C6H11N9O10 (P21): calculated and measured properties

Volume. Calculations give 9.32 Å³/atom with r²SCAN+rVV10. In the lab it is 9.90 Å³/atom (173 K, diffraction).